Calculated properties

Compound & Symmetry & System & Theory & Remark & Result & measured \\
\hline
Ga2 O3 & R$\bar{3}$, No. 148 & - & PBEsol & - & volume 10 Å3/atom & Ga2 O3 (C2/m): volume 10.44 Å³/atom (273 K, diffraction) \\
Al1 In4 P3 Sb2 & Cm, No. 8 & - & PBEsol & - & ΔH$_f$ -0.2 eV atom⁻¹ & - \\
Mo1 Re1 S8 V2 & - & two-dimensional (2D) nanosheet, +1.5% in-plane uniaxial strain perpendicular to the shortest lattice vector & PBE & - & a 6.303 angstrom; b-axis lattice constant 11.16 angstrom; mean distance to the closest neighbouring atom 2.369 angstrom; thickness d from the bottommost to the topmost atom 3.037 angstrom; smallest first-neighbour distance of sulfur 2.347 angstrom; longest S bond length in the first coordination shell 2.407 angstrom & - \\
N8 Pb1 Si5 & I$\bar{4}$, No. 82 & - & PBEsol & - & hole effective mass (harmonic mean over directions) 1.229 m0 & - \\
Fe2 Mn1 & C2/m, No. 12 & - & PBEsol & doubtful & a 4.270 angstrom; b-axis lattice constant 2.430 angstrom; c-axis lattice parameter 6.002 angstrom; calculated density 8.889 g/cm^3; mean distance to the closest neighbouring atom 2.417 angstrom; β (conventional cell) 91.21 deg & - \\
VO2 & I4/m & at 5 GPa & LDA & - & maximum local spin moment 1.105 μB & - \\
As1 Cl1 Ti1 & P3m1, No. 156 & - & optB88-vdW & - & minimum optical phonon frequency ω$_{min}$ at the Γ point (imaginary modes negative) 123.6 1/cm & - \\
Cu2 Mg1 Se2 & P$\bar{4}$m2, No. 115 & - & PBEsol & - & minimum optical phonon frequency ω$_{min}$ at the Γ point (imaginary modes negative) 45.42 1/cm & - \\
CsSn & Cmcm & - & PBE & doubtful: it includes the strain energy of another functional's geometry & ΔH$_f$ -0.2 eV atom⁻¹ & - \\
As1 Ga1 Ti6 & P$\bar{6}$m2, No. 187 & biaxially strained by -2% in the (0001) plane & PBEsol & - & a 5.495 angstrom; c-axis lattice parameter 4.623 angstrom; calculated density 5.932 g/cm^3; mean distance to the closest neighbouring atom 2.716 angstrom; smallest first-neighbour distance of gallium 2.748 angstrom; longest Ga bond length in the first coordination shell 2.794 angstrom & - \\
AgLiBi2O6 & R3 & - & MACE-MPA-0 (machine-learned potential) & without LO-TO splitting & highest phonon wavenumber at q = 0 (without LO–TO splitting) 476 1/cm & - \\
Mg3Cd & Pm-3m & - & PBE+U & - & volume 22 Å3/atom & - \\